DFT (PBE) run on hexagonal HfNb₃ in P-6m2 finished: calculated band gap = 0.0 eV
DFT (PBEsol) run on monoclinic scandium aluminate (ScAlO₃) in C2/m finished: calculated band gap = 4.0 eV
HSE06@PBE run on trigonal Cd₆SSe₅ in P3m1 finished: calculated band gap = 1.3 eV
GW (G0W0 from PBE) run on SnSSe in P63mc (remark: doubtful: the step to a band edge, which was taken from another method's bands, may not hold here) finished: calculated band gap = 1.1 eV; vs observed: SnSSe (alloy, P-3m1): band gap 1.59 eV (nanostructure, diffuse reflectance)
DFT (PBEsol) run on orthorhombic AgCo in Cmmm finished: calculated band gap = 0.0 eV
r2SCAN meta-GGA run on rhombohedral AuC₂CsN₂ in R-3 finished: calculated band gap = 3.7 eV
DFT (PBEsol) run on GeTi2O6 in C222 finished: calculated band gap = 3.5 eV
r2SCAN+rVV10 run on V3NbC4 in Cmmm, on the lattice of Ta3NbC4 finished: calculated band gap = 0.0 eV
GW (G0W0 from PBE) run on trigonal AlGa₃N₄ in P3m1 finished: calculated band gap = 3.6 eV; vs observed: AlGa3N4 (alloy, P63mc): band gap 3.95 eV (film, 106 nm, 300 K, spectroscopic ellipsometry)
PBE0@PBE run on monoclinic GeSi₁₁ in Cm finished: calculated band gap = 1.7 eV
HSE06 hybrid DFT run on tetragonal AlFe₂Mn in I4/mmm finished: calculated band gap = 0.3 eV
vdW-DF-cx run on Ti2TaMoSi4 in Pmm2 finished: calculated band gap = 0.0 eV
HSE06@PBE run on monoclinic yttrium niobate (YNbO₄) in P2₁/c, biaxially strained by -0.5% in the (100) plane finished: calculated band gap = 4.1 eV; vs observed: unstrained YNbO4 (C2/c): optical gap 4.3 eV (luminescence excitation spectrum)
optB88-vdW run on tetragonal CaO₆SrZr₂ in P4/mmm, under 5 GPa pressure finished: calculated band gap = 3.4 eV
HSE06@PBE run on rhombohedral CdO₃Zn₂ in R3, under 5 GPa pressure finished: calculated band gap = 1.8 eV
DFT (PBE) run on wurtzite cadmium sulfide in P6₃mc, under 3 GPa pressure finished: calculated band gap = 1.2 eV; vs observed: CdS (P63mc) at ambient pressure: band gap 2.4 eV (bulk)
HSE06@PBE run on cubic bismuth stannate, under 1.5 GPa pressure finished: calculated band gap = 3.8 eV; vs observed: Bi2Sn2O7 (phase not stated) at ambient pressure: optical gap 2.75 eV (Tauc plot, hydrothermal powder, UV-vis diffuse reflectance)
GW (G0W0 from PBE) run on trigonal AlCu₂O₄Sc in P-3m1 finished: calculated band gap = 3.2 eV
DFT (PBEsol) run on orthorhombic copper (Cu) in Cmcm finished: calculated band gap = 0.0 eV; vs observed: Cu (Fm-3m): band gap 0 eV (a metal, no gap)
HSE06@PBE run on CsBrF in I4/mmm, -1.5% biaxial strain in the (001) plane finished: calculated band gap = 3.8 eV
HSEsol run on spinel CdCr2S4 in Fd-3m, on the lattice of MnCr2S4 (remark: doubtful: the step to a band edge, which was taken from another method's bands, may not hold here) finished: calculated band gap = 1.6 eV; vs observed: unstrained CdCr2S4 (Fd-3m): optical gap 1.57 eV (optical absorption edge at room temperature)
optB88-vdW run on monoclinic Co₃Fe₂Ni₆Pt in Pm finished: calculated band gap = 0.0 eV
GW (G0W0 from LDA) run on rock-salt cesium bromide finished: calculated band gap = 6.6 eV; vs observed: CsBr (Pm-3m): band gap 7.3 eV
PBEsol+U run on tetragonal titanium dioxide (TiO₂) in P4₂/mnm, keeping the HfO₂ lattice finished: calculated band gap = 1.8 eV; vs observed: unstrained TiO2 (rutile, P42/mnm): band gap 3.1 eV (nominal reported gap)